| Crystal | Space group | Case | Method | Remark | Result | experiment |
|---|---|---|---|---|---|---|
| Ca1 La3 Pt8 | R3m, #160 | neutral platinum monovacancy (VPt) (site 2 of 4), 48-atom cell, chemical potentials of the pure elements | HSE06 hybrid DFT | doubtful: it includes the strain energy of another functional's geometry | ΔEf 2.75 eV | - |
| Cu2 In1 S2 Se1 | Cc, #9 | (010) surface, 17.4 Å slab | r2SCAN+D3(BJ)-ATM | - | WF 5.62 eV | - |
| Mo3VTe8 | P-6m2 | neutral Mo vacancy (site 1 of 2), 36-atom cell | SOGGA | doubtful | net spin magnetisation per cell 3.001 μB | - |
| Au3 Cu3 Y8 Zn2 | I4/mmm, #139 | - | BEEF-vdW | - | DOS near EF (about ±0.4 eV) 0.763 states/eV per atom | - |
| N2 O3 Ti2 Zr1 | C2/m, #12 | - | DFT (PBEsol) | - | calculated width of the largest electronic gap close to EF 1.862 eV; calculated HOMO-LUMO gap 1.862 eV | - |
| wurtzite magnesium telluride | - | iridium replacing magnesium (IrMg), Ir doping level: 4.17% | DFT-LDA | doubtful | calculated width of the largest electronic gap close to EF 0.891 eV | undoped MgTe (β, wurtzite, P63mc): band gap 3.49 eV (direct) |
| ordered Hg0.5Zn0.5Se0.25Te0.75 | P-4m2, #115 | arsenic replacing tellurium (AsTe) (next to 2 Hg and 2 Zn), substituted fraction x = 1/12 | r2SCAN meta-GGA | - | ΔE_sub 0.90 eV | - |
| Al3 C3 Hf4 Ta2 | C2/c, #15 | neutral aluminum-on-tantalum antisite defect (AlTa), 24 atoms per supercell | rMS-RPBEl | - | DOS near EF (about ±0.4 eV) 0.340 states/eV per atom | - |
| S8 Ti3 V1 | Immm, #71 | - | r2SCAN meta-GGA | - | average volume per atom 19.2 Å³ per atom | - |
| Hf3ZrC2N2 | P4mm | neutral Hf vacancy (site 1 of 3), 32-atom cell | SCAN | doubtful | DOS near EF (about ±0.4 eV) 0.217 states/eV per atom | - |
| Mg1 N1 Sc3 | P1, #1 | neutral scandium monovacancy (VSc) (site 3 of 6), 30 atoms per supercell | HSE06 hybrid DFT | - | DOS near EF (about ±0.4 eV) 0.665 states/eV per atom | - |
| 2H-WS2 | P63/mmc | Ir substituting for W, 1 in 8 | revTPSS | - | calculated HOMO-LUMO gap 0.000 eV | - |
| CaPtH4 | Immm | (110) surface, 12.0 Å film | r2SCAN meta-GGA | - | surface energy σ 0.36 J m-2 | - |
| SrTiVO5 | C2/c | - | AM05 | - | DOS near EF (about ±0.4 eV) 0.399 states/eV per atom; spin polarisation in the vicinity of the Fermi level 58.50 %; maximum atom-resolved spin moment 0.677 μB | - |
| ZrNiBi | Cmcm | - | rVV10 | - | E_form -0.38 eV per atom | - |
| N1 Ti3 | R-3c, #167 | tin replacing titanium (SnTi), substituted fraction x = 1/24 | DFT (PBEsol) | - | ΔE_sub 1.51 eV | - |
| ordered GaAs0.4Sb0.6 | I-4m2, #119 | (100) surface, 4.2 Å slab | HSEsol | - | calculated smallest direct gap 1.367 eV | - |
| Fe5 Si1 | P4/mmm, #123 | - | HSEsol | - | calculated band gap Eg 0.00 eV | - |
| Sc2TeSe | R-3m | - | DFT (PBEsol) | - | lowest ω_opt(Γ) (< 0 if imaginary) 123.1 cm⁻¹ | - |
| V3S4 | P63/m | P substituting for S (4-fold site), 1 in 16 | r2SCAN meta-GGA | - | ΔE_sub 1.24 eV | - |
| Al1 Hf1 Li1 Pt1 | F-43m, #216 | zinc replacing aluminum (ZnAl), substituted fraction x = 1/8 | DFT (PBEsol) | - | ΔE_sub 1.22 eV | - |
| Ga2Te4Se | C2/m | - | r2SCAN+D4 | doubtful: the cell and its end members may not have kept one structure | formation energy referenced to the C2/m phases of Ga2Se5 and Ga2Te5 61.31 meV per atom | - |
| ScInZnSe3 | P21/m | (100) surface, 14.6 Å film | sX-LDA | - | ionisation energy 5.36 eV | - |
| anti-B-sesquioxide-type Mg3N2 | C2/m | - | HSE06 hybrid DFT | - | calculated width of the largest electronic gap close to EF 2.664 eV; calculated HOMO-LUMO gap 2.664 eV | Mg3N2 (Ia-3): band gap 2.8 eV |